With LDA, we obtain for C40 TiSi2 (pressurized to 3 GPa) a mean atomic volume of 13.3 Å3/atom. When TiSi2 (Fddd) at ambient pressure is measured, the volume is 14.14 Å³/atom (diffraction).
Calculations on NbInF3 (Pm-3m) with GGA-PBEsol yield a DOS near E_F (about ±0.2 eV) of 1.221 states/eV per atom.
Calculations on Ga4BAs3Sb2 (Cm) with r²SCAN yield a mean atomic volume of 22.9 Å3/atom.
Calculations on Ni3Ag (Pmm2) with SevenNet-l3i5 (machine-learned potential) (remark: without LO-TO splitting) yield a highest optical phonon frequency at Γ of 255 1/cm.